Compound  Symmetry  Theory  Enthalpy of formation [eV/atom]  experimental value
RuNiCo  Imm2  DFT (PBE)  0.12  -
wurtzite GaP  -  MS2  -0.40  GaP (F-43m): formation enthalpy -103.2 kJ/mol (298 K, tin solution calorimetry)